{"compound": "calcite-type GaBO3", "method": "DFT (PBEsol)", "elastic constant C33 [GPa]": 272.0, "elastic constant C44 [GPa]": 85.90, "Poisson's ratio (Hill average)": 0.275, "longitudinal speed of sound in a polycrystal [km/s]": 8.350, "transverse speed of sound in a polycrystal [km/s]": 4.652, "elastic Debye temperature [K]": 752.2}
{"compound": "Ag3Bi2ScSe6", "space_group": "P-3m1, no. 164", "method": "PET-MAD-S 1.6 (machine-learned potential)", "lowest optical phonon at the zone centre (negative if imaginary) [cm⁻¹]": 15.71}
{"compound": "AuCu5Sn6", "space_group": "P-3m1, no. 164", "system": "biaxial ε∥ = -3%, (10-10) plane", "method": "revPBE", "density of states within about 0.4 eV of the Fermi level [states/eV per atom]": 0.318}
{"compound": "Pb2YNbO6", "space_group": "Fm-3m, no. 225", "method": "DFT (r2SCAN)", "remark": "without LO-TO splitting", "top optical phonon [cm-1]": 845}
{"compound": "Sc5AlN6", "space_group": "C2/m, no. 12", "system": "biaxial ε∥ = +1.6%, (001) plane", "method": "DFT (PBE)", "lattice constant a [Å]": 16.57, "lattice constant b [Å]": 3.194, "lattice constant c [Å]": 5.429, "density [g/cm³]": 4.128, "mean distance to the nearest neighbour [Å]": 2.193, "shortest distance from Sc to its first shell of neighbours [Å]": 2.195}
{"compound": "CdCuO2", "space_group": "P3m1", "method": "DFT (PBEsol)", "energy of formation [eV/atom]": -0.65}
{"compound": "Hg3PAs", "space_group": "P-6m2, no. 187", "method": "optB88-vdW", "volume [Å³/atom]": 27.9}
{"compound": "HfGe3O8", "space_group": "C2/m, no. 12", "method": "hybrid DFT (HSE06)", "theoretical band gap [eV]": 3.85}
{"compound": "CaMgS2", "space_group": "P4/mmm", "method": "DFT-LDA", "volume [Å³/atom]": 19.6}
{"compound": "NbTiSi2", "space_group": "Cmmm", "method": "DFT (PBEsol)", "remark": "doubtful", "density of states within about 0.2 eV of the Fermi level [states/eV per atom]": 0.519}
{"compound": "anatase HfO2", "system": "applied [110]–[001] shear of +2.4%", "method": "DFT (PBEsol)", "energy relative to the unstrained cell [meV/atom]": 0.672, "shear stress [GPa]": 0.645}
{"compound": "Mn2HgCd", "space_group": "Fm-3m", "system": "+1.2% uniaxial strain along [111]", "method": "PET-OMat-S (machine-learned potential)", "volume [Å³/atom]": 18.3}
{"compound": "La2ZnSiO6", "space_group": "P4/mmm, no. 123", "method": "PET-OMat-S (machine-learned potential)", "lowest optical phonon at the zone centre (negative if imaginary) [cm⁻¹]": -210.1}
{"compound": "NbMoIr3Co3", "space_group": "Pm, no. 6", "method": "MACE-MPA-0 (machine-learned potential)", "energy of formation [eV/atom]": -0.26}
{"compound": "antiperovskite Ca3PbO", "space_group": "Pm-3m", "method": "DFT (PBEsol)", "bulk modulus [GPa]": 57}
{"compound": "RbKAu6S4", "space_group": "Cm, no. 8", "method": "DFT (PBE)", "mean electron mass [m_e]": 0.37}
{"compound": "HfTi5N6", "space_group": "C2/m, no. 12", "method": "GFN1-xTB (tight binding)", "volume [Å³/atom]": 9.3}
{"compound": "AlBN2", "space_group": "Pm", "system": "-1.2% biaxial strain in the (001) plane", "method": "DFT-LDA", "remark": "doubtful: it relaxed to a cell whose proportions differ from the given one's by over 8%", "volume [Å³/atom]": 8.4}
{"compound": "Hf3SSe5", "space_group": "R3, no. 146", "system": "biaxial ε∥ = +0.5%, (0001) plane", "method": "r2SCAN+D3(BJ)", "strain normal to the (0001) plane [%]": -0.217}
{"compound": "ordered Sn0.3Ge0.7", "space_group": "R3m, no. 160", "system": "biaxial ε∥ = +2.25%, (0001) plane", "method": "DFT (PBE)", "strain normal to the (0001) plane [%]": -1.034}
{"compound": "AuSbTe2", "space_group": "R3m", "method": "DFT (PBE)", "remark": "doubtful: it includes the strain energy of another functional's geometry", "energy of formation [eV/atom]": -0.03}
{"compound": "Pt3Ag", "space_group": "Pm-3m", "measured": "volume 14.83 Å³/atom (diffraction)", "method": "DFT (r2SCAN)", "volume [Å³/atom]": 15.7}
{"compound": "AuAg2", "space_group": "I4/mmm, no. 139", "method": "DFT (PBE)", "density of states within about 0.2 eV of the Fermi level [states/eV per atom]": 0.263, "mean Fermi velocity [10⁵ m/s]": 12.35}
{"compound": "rock-salt AgBr", "space_group": "Fm-3m", "measured": "highest zone-centre phonon 85 cm⁻¹ (25 K, far-infrared reflection)", "method": "PBE+D3(BJ)+SOC", "remark": "without LO-TO splitting", "top optical phonon [cm-1]": 88}